Simulation summary

When NaCl-type SrS is calculated with HSE06, the volume is 27.5 A^3/atom. In experiments on it, the volume is 27.26 Å³/atom (diffraction).